DFT results

r²SCAN run on TaPt (space group P4/nmm) finished: electron-phonon resistivity at 300 K = 14.0 μΩ cm
MS-B86bl run on RhGe2 (space group I4/mcm) finished: volume per atom = 15.5 A^3/atom
MACE-MPA-0 (machine-learned potential) run on Cd3Zn3S2Te4 (space group P3m1) finished: volume per atom = 29.8 A^3/atom
r²SCAN run on ZnTe (space group P63mc), at 4 GPa finished: volume per atom = 26.7 A^3/atom; vs lab value: ZnTe (F-43m) at ambient pressure: volume 28.22 Å³/atom (diffraction)
optPBE-vdW run on M-type lutetium orthotantalate, uniaxial ε_[001] = -1.5%, ε⊥ = 0 finished: strain energy = 3.189 meV/atom, σ_uniaxial (tensile > 0) = -5.168 GPa
GGA-PBEsol run on Sc4GaPS2 (space group P2/m) (remark: without LO-TO splitting) finished: highest-frequency Γ mode without LO–TO splitting = 342 cm-1
PET-OMat-S (machine-learned potential) run on LiScC (space group F-43m), -2% uniaxial strain along [111] finished: volume per atom = 12.5 A^3/atom
GGA-PBEsol run on HfAuIn (space group F-43m) finished: C44 = 69.16 GPa, Poisson's ratio νH in the Hill approximation = 0.302, vL (polycrystal) = 4.046 km/s, isotropic aggregate VS = 2.156 km/s, θD from the mean sound velocity = 257.3 K
r²SCAN run on HfVTi2S8 (space group P3m1) (remark: doubtful: it includes the strain energy of another functional's geometry) finished: E_f = -1.44 eV/atom
PET-MAD-S 1.6 (machine-learned potential) run on Mo2SiC (space group Imm2) finished: E_f = 0.05 eV/atom
QSGW run on zincblende beryllium monosulfide finished: computed bandgap energy = 5.00 eV; vs lab value: band gap 5.5 eV
Stillinger-Weber (force field) run on wurtzite CdTe (space group P63mc), +3% biaxial strain in the (11-20) plane finished: volume per atom = 35.8 A^3/atom; vs lab value: unstrained CdTe (F-43m): volume 34.01 Å³/atom (diffraction)